Calculated properties

Formula, Space group, Case, Functional, Calculated bandgap energy [eV], observed
SrPbZnSb2, Cmc2_1, at the lattice parameters of SrSnZnSb2, TPSS, 0.00, -
Pt3Ni2Al, Cmmm, -, r²SCAN, 0.00, -
Sr3Sc2O6, I4/mmm, strained +6.75% in shear between [100] and [001], EV93, 3.11, -
ScPt5In2, I4/mmm, +1.5% (001) biaxial strain, r²SCAN, 0.00, -
La2Pd2O7, Fd-3m, -, HSE06, 2.08, -
C16H6S6, C2/c, at 6 GPa, DD-r2SCANH, 1.82, -
Cs2CaMn2Te4, C2/m, +2.4% (010) biaxial strain, PBEsol+DMFT, 2.35, -
VPt3, Pmmn, -, HSE06, 0.00, -
LaNiO6Br, P312, uud state, revPBE0, 2.87, -
copper niobium sulfide, I-42m, -, M05-2X, 4.02, -
Zr2VTe4, P-1, -, HSE06, 0.00, -
Ba4Zn6TlCdSn8, I-42m, -, HSE06, 0.00, -
RuCoNi2Si8, R-3m, at 9 gigapascals, r²SCAN, 0.00, -
In4Ga2AlAs7, C2, +0.8% (001) biaxial strain, HSE06, 0.81, -
ZrMo2Si3C6, P3m1, -, r²SCAN, 0.00, -
zinc-blende Si0.5Ge0.5, F-43m, -, r2SCAN0, 1.84, "Si0.5Ge0.5 (alloy, amorphous): optical gap = 1.43 eV (film, hydrogenated a-Si,Ge:H, about 50 at.% Ge, magnetron sputtered, Tauc plot)"
YAu2Zn5, Immm, -0.75% (001) biaxial strain, GGA-PBEsol, 0.00, -
RbK2Cu3As2, R-3m, -, HSE06, 2.03, -
Y2CoNi3Si4, P-4m2, +1% biaxial strain in the (100) plane, PBEsol+DMFT, 0.00, -
YAuO2, P6_3/mmc, [11-20] axis strained uniaxially by -3%, SCAN, 2.65, -
SnSi2, Pmna, "+3% uniaxial strain along [010], other dimensions held", OFR2, 0.00, -
silver aluminium sulfide, P3m1, strained +4.5% in shear between [1-100] and [0001], HSE06, 2.83, "unstrained AgAlS2 (I-42d): band gap = 3.13 eV (single crystal, room-temperature gap)"
ordered CuCNTe0.5Se0.5, P3m1, -, HSE06, 2.28, -
ordered ZrVS0.5Se3.5, P3m1, -, PBEsol+DMFT, 0.00, -
ZnAc2O4, I4/mmm, -, HSE06, 2.41, -
SrY4Se5, R-3m, -, r²SCAN, 0.00, -
ordered Hf0.25Zr0.75O2, P1, +0.75% (001) biaxial strain, HSE06@PBE, 5.82, -
Cr2TiNbN4, P2/m, 120° magnetic spiral, LDA, 0.00, -
W2CrSe4Te2, P3m1, "+1.5% equibiaxial strain in (0001), other strain components zero", evGW@r2SCAN, 0.55, -
tungsten phosphide, I4_1md, -, HSEsol, 0.00, "WP (Pnma): band gap = 0 eV (a metal, no gap)"
C6Cl4O2, P21/c, -, LDA, 1.40, -
CrB-type niobium monoboride, -, +1% (010) biaxial strain, GGA-PBEsol, 0.00, "unstrained NbB (Cmcm): band gap = 0 eV (a metal, no gap)"